AuSrBa2 [Pmmn]
functional: r²SCAN
density: 4.829 g/cm3
average nearest-neighbor distance: 3.234 angstrom
unit-cell parameter a: 4.278 angstrom
b: 11.79 angstrom
unit cell dimension c: 7.622 angstrom
average Sr-site bond length (2 nearest neighbors): 3.120 angstrom

Al4PtCo2 [R-3m]
functional: LAK
density of electronic states g(E) within roughly 0.2 eV on either side of the Fermi level: 0.391 states/eV per atom

Ti2Ru2In [P4/mbm]
functional: PBEsol
density of electronic states g(E) within roughly 0.2 eV on either side of the Fermi level: 0.887 states/eV per atom

C2H4N2S2 [P2_1/c], pressure: 4 GPa
functional: HSE06+D3(BJ)
theoretical direct band gap: 3.228 eV

CsNaTlBi [R3m]
functional: optB86b-vdW
remark: doubtful: it includes the strain energy of another functional's geometry
ΔE_f: -0.31 eV atom⁻¹

MgCdZn2O4 [P3m1]
functional: r²SCAN
ΔE_f: -1.82 eV atom⁻¹

Mg4CsSbP2 [P4/mmm]
functional: HSE06
theoretical energy gap: 1.63 eV

Sn4Cu2Ag [C2/m]
functional: HSE12
average volume per atom: 21.2 Å³ per atom

CuCo4Ti [F-43m], cell parameters taken from TiCo4Pt
functional: PBEsol
remark: doubtful
density of electronic states g(E) within roughly 0.2 eV on either side of the Fermi level: 1.342 states/eV per atom
spin polarization around the Fermi energy: -64.74 %
Hill-averaged shear modulus G_H: 73.50 GPa
E_Hill: 191.1 GPa
C11: 239.1 GPa
C12: 119.6 GPa

Heusler AlCo2Nb
functional: LAK
density of electronic states g(E) within roughly 0.2 eV on either side of the Fermi level: 0.205 states/eV per atom
⟨v_F⟩: 4.480 10⁵ m/s
spin polarization around the Fermi energy: 96.27 %
maximum atom-resolved spin moment: 1.368 Bohr magnetons
expt.: ordered moment 0.67 μB (for Co)

KCl2 [C2/m]
functional: vdW-DF-cx
θ_D from the mean sound velocity: 180.6 K

Zr4CrFe3 [P4/mmm]
functional: PET-OMat-S (machine-learned potential)
lowest ω_opt(Γ) (< 0 if imaginary): 59.57 cm^-1

ordered Cd0.25Zn0.75S0.5Se0.5 [Pmm2]
functional: PBEsol
remark: doubtful
ε(0): 10.1

CrCs4Se4 [I-42m]
functional: MGGAC
maximum atom-resolved spin moment: 2.240 Bohr magnetons

VOF2 [Imm2], ↑↑ spin arrangement
functional: rev-vdW-DF2
unit-cell parameter a: 3.028 angstrom
b: 8.524 angstrom
unit cell dimension c: 3.737 angstrom
density: 3.614 g/cm3
average nearest-neighbor distance: 1.801 angstrom
expt.: VOF2 (phase not stated): density 3.396 g/cm³ (293 K, pycnometry)

Fe8Ag [I4/mmm]
functional: EAM (force field)
average volume per atom: 12.3 Å³ per atom

MgMn2SnO6 [R3]
functional: MACE-MPA-0 (machine-learned potential)
remark: without LO-TO splitting
ω_max(Γ): 558 cm^-1

HgPb3Te4 [P4/mmm], pressure: 8 GPa
functional: vdW-DF-cx
average volume per atom: 28.8 Å³ per atom

W2Sc2BC2 [P1]
functional: HSE06
density of electronic states g(E) within roughly 0.4 eV on either side of the Fermi level: 0.320 states/eV per atom

Ge2Ga2Te5 [P-3m1]
functional: HSE06
remark: doubtful: it includes the strain energy of another functional's geometry
ΔE_f: -0.14 eV atom⁻¹

Al3ScBN5 [Cm]
functional: PBEsol
orientationally averaged effective hole mass (harmonic average): 1.645 m_0

NiAg9Ta2 [I4/mmm], I4/mmm site ordering, fraction of unlike pairs = 67%
functional: MACE-MPA-0 (machine-learned potential)
Hill-averaged shear modulus G_H: 31.84 GPa
E_Hill: 87.02 GPa
highest zone-center phonon frequency of the computed cell: 167.1 cm^-1
energy per atom referenced to the P4/mmm atomic arrangement: 32.27 meV atom⁻¹
Poisson's ratio (Voigt–Reuss–Hill average): 0.366
longitudinal sound speed in the polycrystalline material: 3.708 km/s

Li3SbS3 [R-3], under biaxial strain of -2% in the (0001) plane
functional: LDA
electron effective mass m*: 0.86 m_0

PtTi2Se6 [C2/m]
functional: LDA
density of electronic states g(E) within roughly 0.2 eV on either side of the Fermi level: 0.254 states/eV per atom

La5SbBi4 [I4/m], +2% axial strain in the [001] direction
functional: PET-MAD-S 1.6 (machine-learned potential)
average volume per atom: 37.1 Å³ per atom

HfTiW2Si2 [Amm2]
functional: r²SCAN
ΔE_f: -0.15 eV atom⁻¹

LaCuGe [P-6m2], +1.5% biaxial strain in the (0001) plane
functional: HSE06
lowest ω_opt(Γ) (< 0 if imaginary): 91.13 cm^-1

Sc2GeO5 [C2/c], [010] axis strained by +2%, remaining dimensions unchanged
functional: r²SCAN
remark: doubtful
orientationally averaged effective hole mass (harmonic average): 2.830 m_0

AuAg2Sn4 [C2/m], +1.5% biaxial strain in the (001) plane
functional: r²SCAN
density of electronic states g(E) within roughly 0.2 eV on either side of the Fermi level: 0.393 states/eV per atom
E_strained − E_unstrained: 3.015 meV atom⁻¹
average in-plane stress (tensile positive): 1.321 GPa

Zr3CN2 [P-3m1]
functional: PET-OMat-S (machine-learned potential)
lowest ω_opt(Γ) (< 0 if imaginary): 76.71 cm^-1

InAl4PSb4 [I-4], at 1 GPa
functional: TASK
orientationally averaged effective hole mass (harmonic average): 0.276 m_0

alpha-VSr2O4 [I4/mmm], under biaxial strain of -1.5% in the (001) plane
functional: PBEsol+DMFT
largest paramagnetic-state d-shell local moment at long times: 0.652 Bohr magnetons
maximum instantaneous local moment of a d shell: 1.578 Bohr magnetons
quasiparticle mass enhancement: 2.034